DFT results

compound, theory, result, expt.
NaCl-type BrRb, r²SCAN, melting point 863.0 K, melting point 689 °C
C14 Fe2Sc, GGA-PBEsol, lattice constant a 4.839 Å; lattice constant c 7.941 Å; density 6.462 g/cm³; mean distance to the nearest neighbour 2.550 Å; shortest distance from Sc to its first shell of neighbours 2.838 Å; longest distance from Sc to its first shell of neighbours 2.972 Å, "a = 4.954, c = 8.104 Å (powder, energy-dispersive XRD at zero pressure)"